First-principles data

| formula | symmetry | theory | remark | result | observed |
|---|---|---|---|---|---|
| tetragonal Mo2N | - | r2SCAN+D3 | - | net magnetization 0.00 μB per atom | - |
| HgCl | I4/mmm, tetragonal | r²SCAN | - | cohesive energy E_coh 1.59 eV per atom | cohesive energy = 631.21 kJ/mol for Hg2Cl2 (298 K) |
| LiN3 | C2/m, monoclinic | rVV10 | - | ΔHf -0.21 eV per atom | formation enthalpy = 10.8 kJ/mol (298 K) |
| Cr2GaC | P6_3/mmc, hexagonal | PBE0 | - | cell volume per atom 12.1 Å³ per atom | - |
| Sr5Nb4O15 | P-3c1, trigonal | r2SCANh | - | ΔHf -3.22 eV per atom | - |
| half-Heusler LuPtBi | - | HSE06+D3 | - | ΘD 236 K | Debye temperature = 190 K (cubic half-Heusler, calorimetric, specific heat) |
| Ba3Dy2P4S16 | Pbcn | GGA-PBEsol | - | cell volume per atom 24.1 Å³ per atom | volume = 24.72 Å³/atom (293 K, diffraction) |
| rutile SnO2 | - | revPBE | - | ω_max(Γ) with LO-TO splitting 692 cm-1 | - |
| InTe-II | - | HSE | the same as without the splitting, since it is a metal in HSE06 | ω_max(Γ) with LO-TO splitting 79.3 cm-1 | - |
| V2CAs MAX phase | - | MS2 | - | m_spin(V) 0.00 μB | - |
| CsIO3 | R3m, rhombohedral | vdW-DF2 | - | lattice parameter a 6.734 Å; c-axis length 8.405 Å | a = 6.605 Å |
| B4C | Cm | r2SCAN0 | - | ΔHf -0.14 eV per atom | B4C (R-3m): formation enthalpy = -71.13 kJ/mol, or -0.1474 eV/atom (298 K) |
| α-Fe2O3 | R-3c, rhombohedral | GGA-PBE | - | stiffness matrix element C33 261 GPa; stiffness matrix element C44 60.8 GPa; stiffness matrix element C66 73.1 GPa | C33 = 299.2 GPa (single crystal, 298 K, ultrasonic), C44 = 85.69 GPa (hematite, single crystal, 298 K), C66 = 93.5 GPa (hematite, single crystal) |
| orthorhombic YbFeO3 | - | HSE | - | ΔHf -2.58 eV per atom | - |
| CrP4 | C2/c, monoclinic | optB88-vdW | - | lattice parameter a 5.227 Å; b-axis lattice constant 10.793 Å; c-axis length 5.764 Å; ∠(a, c) 110.51 degrees | a = 5.192, b = 10.761, c = 5.77 Å (powder X-ray diffraction, on the paper's own axes) |
| cubic Laves phase ZrV2 | - | r2SCAN+D4 | - | cell volume per atom 16.9 Å³ per atom | volume = 17.15 Å³/atom (diffraction) |